First-principles data

At the DFT (LDA) level, the orthorhombic ordered PtGe0.5Si0.5 (100) surface (Pmn21) (7.2-Å-thick slab) shows a workfunction of 5.08 eV.
According to DFT-r2SCAN, the tetragonal CoNi2Si6 (100) surface (I4/mmm) (7.6-Å-thick slab) has a workfunction of 4.98 eV.
At the DFT-PBE level, the monoclinic Pt3Au (001) surface (C2/c) (6.9-Å-thick slab) shows a workfunction of 5.79 eV.
According to DFT-PBE, the orthorhombic ZrNiSi2 (100) surface (Pmn21) (9.6-Å-thick slab) has a workfunction of 4.04 eV.
At the DFT-PBEsol level, the trigonal Hf2TaC3 (10-10) surface (P-3m1) (8.3-Å-thick slab) shows a workfunction of 3.81 eV.
At the rev-vdW-DF2 level, an atomically thin sheet of monoclinic TaSn3Se8 (C2/m) (2-layer) shows a workfunction of 5.76 eV.
In experiments on NiTe2 (P-3m1), the work function is 4.5 eV (single crystal, (0001) face, 300 K, low-energy cutoff in two-photon photoemission). According to DFT (LDA), the 1T-NiTe2 (10-10) surface (10.0-Å-thick slab) has a workfunction of 4.98 eV.
According to PBE+D3(BJ), a sheet of 2H-NbS2 (P63/mmc) (5 layers) has a workfunction of 6.09 eV.